DFT results

* Ge4SSe2Te (#6), [010], [100] shear strain component = +4.5%: HSE computed direct gap E_g,dir 1.138 eV
* Ta2B (#140), uniaxial strain ε = -1.5% along [100]: r²SCAN c lattice constant 4.894 Å, crystallographic density D_x 15.29 g/cm^3, nearest-neighbor distance averaged over all atoms 2.455 Å, shortest Ta–neighbor distance in the first coordination shell 2.459 Å, maximum first-shell bond length around tantalum 3.122 Å, mean transverse normal strain 0.313 % [experiment: unstrained Ta2B (CuAl2 type, I4/mcm): a = 5.778, c = 4.864 Å (X-ray diffraction); unstrained Ta2B (tetragonal, I4/mcm): density 15.2 g/cm³]
* MoRh2Ga (#139): MACE-MPA-0 (machine-learned potential) VRH shear modulus G 84.37 GPa, Hill-averaged Young's modulus 226.9 GPa, C11 309.4 GPa, C12 222.4 GPa, C13 195.1 GPa, C33 351.7 GPa
* MnCo2Sn (Fm-3m), +1% biaxial strain in the (111) plane: HSEsol total magnetic moment per atom 1.53 μB/atom [experiment: unstrained MnCo2Sn (Fm-3m): saturation moment per atom 1.27 μB (saturation magnetisation)]
* LaNbCo4 (F-43m): WC (remark: doubtful: it includes the strain energy of another functional's geometry) E_form 0.09 eV atom⁻¹
* NiAgCu6 (Pmm2): LDA near-Fermi-level density of states (DOS, window half-width ≈ 0.2 eV) 0.396 states/eV per atom
* Hf2NbAl (#63), uniaxial strain ε = -2% along [001]: r²SCAN mean atomic volume 19.1 Å^3/atom
* BiNbO4 (#36), uniaxial strain ε = +1% along [100]: PET-OMat-S (machine-learned potential) mean atomic volume 14.7 Å^3/atom [experiment: unstrained BiNbO4 (P-1): volume 13.55 Å³/atom (diffraction)]
* CuGa2PS2 (I-4m2): PET-MAD-S 1.6 (machine-learned potential) bulk elastic modulus 77 GPa
* Cu3PS4 (#121): TASK harmonic average of the effective mass of holes over crystal directions 0.563 m₀
* GeS2 (I-42d), -1% biaxial strain in the (100) plane: MACE-MPA-0 (machine-learned potential) ΔE vs. the undeformed cell 0.922 meV atom⁻¹, average in-plane stress (σ_xx + σ_yy)/2 (tensile > 0) -0.590 GPa
* Sc2SbSe (#166), keeping the Sc2SbTe lattice: GGA-PBEsol bulk elastic modulus 48 GPa
* Lu2Cu2SrPbS6 (#38), ε = +1.5% along [100], all other strain components zero: GGA-PBEsol average electron effective mass 0.62 m₀
* Hf4ScGaN2 (#187): LAK computed energy gap 0.00 eV
* ZnGa2Se4 (#227), uniaxial strain ε = -4.5% along [110]: r²SCAN ΔE vs. the undeformed cell 12.81 meV atom⁻¹, tension-positive uniaxial stress -4.335 GPa
* ScMn2Ga5 (#139), opposite spins on successive (100) layers: GGA-PBEsol crystallographic density D_x 7.022 g/cm^3, nearest-neighbor distance averaged over all atoms 2.593 Å